Al2Ga2PAs3 (space group Amm2), In-for-Al substitution (InAl) (next to 2 As and 2 P), 1 in 8 by DFT-r2SCAN -> a 3.996 Å, lattice parameter b 7.983 Å, cell length c 11.29 Å, mean distance between the dopant and its 4 nearest neighbours 2.575 Å, volumetric strain based on volume per atom 1.389 %
YHBrI (space group P-6m2) by rev-vdW-DF2 -> a 3.895 Å, cell length c 14.67 Å
Y2MgTe4 (space group I4_1/amd) by DFT-PBEsol -> a 8.780 Å, cell length c 12.39 Å
Al4NiCo2Rh (space group R-3m), Pb-for-Al substitution (PbAl) (8-fold site), 3.57% Pb by DFT-r2SCAN -> a 4.113 Å, cell length c 20.18 Å, mean distance between the dopant and its 8 nearest neighbours 2.612 Å, volumetric strain based on volume per atom 1.773 %
Hg2Cd3MgTe6 (space group P3m1) by DFT-r2SCAN -> a 4.627 Å, cell length c 22.73 Å
HfSSe (space group P-1), Cl-for-S substitution (ClS), 1 in 12 by r2SCAN+D3(BJ) -> a 6.360 Å, lattice parameter b 7.101 Å, cell length c 7.107 Å, mean distance between the dopant and its 3 nearest neighbours 2.684 Å, volumetric strain based on volume per atom -0.260 %
TiZr2HfS8 (space group Pm) by HSE06+D3 -> a 8.590 Å, lattice parameter b 3.588 Å, cell length c 8.636 Å, density ρ 4.154 g/cm³, average distance from each atom to its closest neighbor 2.490 Å, interaxial angle β in the conventional cell 92.21 deg
MoNiCu2 (space group P4mm) by DFT-r2SCAN -> a 2.594 Å, cell length c 7.259 Å
NiIr2 (space group I4/mmm) by DFT-PBEsol -> a 2.680 Å, cell length c 10.78 Å
delafossite copper gallium oxide, P-for-Cu substitution (PCu), 25% P by DFT-r2SCAN -> a 2.934 Å, cell length c 17.48 Å, mean distance between the dopant and its 2 nearest neighbours 1.923 Å, volumetric strain based on volume per atom -0.251 %
Nb4RhPt3 (space group P4/mmm), Zr substituting for Nb (next to 4 Nb and 8 Pt), 1 in 16 by DFT-r2SCAN -> a 2.817 Å, cell length c 16.26 Å, mean distance between the dopant and its 12 nearest neighbours 2.863 Å, volumetric strain based on volume per atom 0.569 %
Pd3PtFe12 (space group Im-3m), Cd-for-Pd substitution (CdPd), 1 in 6 by DFT-PBEsol -> a 7.359 Å, mean distance between the dopant and its 12 nearest neighbours 2.630 Å, volumetric strain based on volume per atom 0.547 %
Co3Ru7 (space group P-6m2), Mn-for-Co substitution (MnCo) (site 1 of 2), 16.7% Mn by DFT-PBEsol -> a 2.652 Å, cell length c 20.57 Å, mean distance between the dopant and its 12 nearest neighbours 2.585 Å, volumetric strain based on volume per atom -0.015 %
CuMgAs (space group P3m1) by DFT-r2SCAN -> a 4.142 Å, cell length c 7.446 Å
Pt7ZrSi2 (space group I4/mmm) by DFT-r2SCAN -> a 3.991 Å, cell length c 19.79 Å, density ρ 15.94 g/cm³, average distance from each atom to its closest neighbor 2.532 Å, minimum distance between any two atoms 2.455 Å
L21 GaNi2Ti by DFT-r2SCAN -> a 5.834 Å, density ρ 7.860 g/cm³, average distance from each atom to its closest neighbor 2.526 Å, minimum distance between any two atoms 2.526 Å; vs expt.: a = 5.88 Å (diffraction)